DFT results

## trigonal Cd5S2Te4Zn (P3m1)
mBEEF results
calculated widest gap near the Fermi level: 0.733 eV
calculated gap between filled and empty levels: 0.733 eV

## monoclinic Cd5Mg2S8Zn (Cm)
LDA results
calculated widest gap near the Fermi level: 1.352 eV
calculated gap between filled and empty levels: 1.352 eV

## tetragonal Ag3In (I4/mmm), (100)-oriented surface, 8.3 Å film
optB88-vdW results
remark: doubtful: it includes the strain energy of another functional's geometry
surface energy: 1.0 J/m²

## TiBi2 (Fddd)
GGA-PBEsol results
volume: 24 Å³ per atom

## rhombohedral AgMg4SrZn2 (R-3m), neutral point defect Zn_i, 32-atom cell
HSE results
density of states within about 0.4 eV of the Fermi level: 0.356 states/eV per atom

## tetragonal GeP, (110)-oriented surface, 12.5 Å film
HSE results
calculated band gap: 0.0 eV
measured: bulk GeP (C2/m): band gap 0.9 eV

## monoclinic C4Nb7Ta (Cm), middle pair
r²SCAN results
density of states within about 0.4 eV of the Fermi level: 0.348 states/eV per atom

## orthorhombic AlAsInSb (Pmn2_1), (110)-oriented surface, 7.5 Å film
N12-SX results
ionization potential: 5.2 eV